{"compound": "PtAl3", "space_group": "P4/mmm", "method": "PBEsol+SOC", "density of states within about 0.2 eV of the Fermi level [states/eV per atom]": 0.330, "mean Fermi velocity [10⁵ m/s]": 8.264}
{"compound": "Sn2CuAu", "space_group": "R-3, no. 148", "method": "PW91", "volume [Å³ per atom]": 22.0}
{"compound": "WGeSiO6", "space_group": "P2", "system": "-0.8% biaxial strain in the (010) plane", "method": "rev-vdW-DF2", "volume [Å³ per atom]": 16.8}
{"compound": "TaBaTe3", "space_group": "P6_3/mmc, no. 194", "system": "at 1.5 GPa", "method": "PBEsol", "volume [Å³ per atom]": 29.9}
{"compound": "MnLiCs2F6", "space_group": "Fm-3m, no. 225", "method": "PBEsol", "net magnetic moment [μB per atom]": 0.40}
{"compound": "NbSSe", "system": "two-dimensional crystal, -1.5% uniaxial strain in its plane, at right angles to a shortest lattice vector", "method": "RPBE+SOC", "remark": "doubtful", "work function [eV]": 5.50}
{"compound": "TeSe", "space_group": "P63mc", "method": "PBEsol", "volume [Å³ per atom]": 42.5}
{"compound": "Cd2PbSe3", "space_group": "P-3m1, no. 164", "method": "PET-MAD-S 1.6 (machine-learned potential)", "remark": "without LO-TO splitting", "highest zone-center phonon frequency [cm⁻¹]": 163}
{"compound": "Ca2TiPbO6", "space_group": "Fm-3m", "method": "PBE", "mean electron effective mass [electron masses]": 0.38}
{"compound": "Ni", "space_group": "Fm-3m", "method": "LDA", "density of states within about 0.2 eV of the Fermi level [states/eV per atom]": 1.691, "mean Fermi velocity [10⁵ m/s]": 2.830, "spin polarisation near the Fermi level [%]": -79.98, "largest spin moment on one atom [μB]": 0.664, "experiment": "ordered moment 0.6 μB (fcc, for Ni, 0 K, neutron diffraction)"}
{"compound": "ZrSiO4", "space_group": "Cmmm, no. 65", "system": "at 6 GPa", "method": "PBE", "volume [Å³ per atom]": 10.3, "experiment": "ZrSiO4 (I41/amd) at ambient pressure: volume 10.97 Å³/atom (diffraction)"}
{"compound": "Ga2Ni9Mn", "space_group": "P4/mmm, no. 123", "method": "PBE", "formation energy [eV per atom]": -0.23}
{"compound": "Al9NbTa2", "space_group": "C2/m, no. 12", "method": "r2SCAN", "volume [Å³ per atom]": 15.6}
{"compound": "AlGa2In2As5", "space_group": "R3m, no. 160", "system": "R3m order with 21% unlike pairs", "method": "PBEsol", "density [g/cm³]": 5.141, "mean distance to the nearest neighbour [Å]": 2.498, "lattice constant a [Å]": 4.126, "lattice constant c [Å]": 101.3}
{"compound": "InCuSc2O4", "space_group": "P-6m2", "method": "LDA", "remark": "without LO-TO splitting", "highest zone-center phonon frequency [cm⁻¹]": 740}
{"compound": "Ag2CdGeSe4", "space_group": "Aem2", "method": "AM05", "remark": "doubtful: it includes the strain energy of another functional's geometry", "formation energy [eV per atom]": -0.28}